Calculated properties

crystal & symmetry & case & functional & remark & atomic volume [A^3/atom] & experiment \\
\hline
AgCu3Ni2Sn2 & R3m & - & PET-OMat-S (machine-learned potential) & - & 15 & - \\
monoclinic Ag₂Cs₃KSb₂ & Pm, #6 & (001) biaxial strain, ε = -1.5% & PET-MAD-S 1.6 (machine-learned potential) & - & 40 & - \\
BaCaTi2O6 & Amm2 & - & PBEsol & - & 12 & - \\
cubic CdSe & Fm3̄m, #225 & - & r²SCAN & - & 23 & CdSe (P63mc): volume 28.05 Å³/atom (diffraction) \\
orthorhombic Mg₁₄SbSn & Amm2, #38 & - & PET-OMat-S (machine-learned potential) & - & 23 & - \\
hexagonal CNb & P6̄m2, #187 & - & PBE+SOC & - & 12 & CNb (Fm-3m): volume 11.16 Å³/atom (diffraction) \\
monoclinic CGe₇Si₈ & C2, #5 & (001) biaxial strain, ε = -0.75% & GFN1-xTB (tight binding) & - & 21 & - \\
monoclinic CdHg₃SeTe₄Zn & Cm, #8 & (010) biaxial strain, ε = +0.8% & AM05 & - & 33 & - \\
monoclinic Cu₄O₂SSe & P2, #3 & (001) biaxial strain, ε = -2.25% & PBEsol & - & 14 & - \\
CuAu-ordered Ga₀.₅Al₀.₅As & P4̄m2, #115 & - & SCAN & - & 23 & - \\
tetragonal Ba₂O₉SrTi₃ & P4mm, #99 & (001) biaxial strain, ε = -0.8% & rigid-ion Morse (force field) & doubtful & 12 & - \\
B4PN3 & P-43m & - & PBE+D3(BJ) & - & 7 & - \\
2H-Si₀.₅Ge₀.₅ & - & (0001) biaxial strain, ε = -1.6% & PET-OMat-S (machine-learned potential) & - & 21 & - \\
rhombohedral ordered Sc₀.₅In₀.₅N & R3̄m, #166 & -0.75% [0001] uniaxial strain & PBE & - & 12 & - \\
cubic F₆K₂TlV & Fm3̄m, #225 & - & MACE-MPA-0 (machine-learned potential) & - & 20 & - \\
RbTl2Bi & Fm-3m & - & PW91 & - & 36 & - \\
hexagonal MoNbTe₄ & P6̄m2, #187 & - & rev-vdW-DF2 & - & 26 & - \\
orthorhombic Hf₂O₈TiZr & C222, #21 & - & MACE-MPA-0 (machine-learned potential) & - & 14 & - \\
zincblende AlP & - & (110) biaxial strain, ε = -0.5% & PBEsol & - & 20 & - \\
tetragonal Br₆Cs₂GeSn & P4/m, #83 & (100) biaxial strain, ε = +2.4% & PBEsol & - & 36 & - \\
trigonal Al₂Ge₂O₅ & P3̄m1, #164 & - & rev-vdW-DF2 & - & 11 & - \\
rhombohedral AlBrCuN & R3m, #160 & - & PBEsol & - & 16 & - \\
hexagonal AlBN₂ & P6̄m2, #187 & - & LDA & - & 12 & - \\
monoclinic ordered Ta₀.₅Nb₀.₅C & C2/m, #12 & +1.6% [001] uniaxial strain & r²SCAN & - & 11 & - \\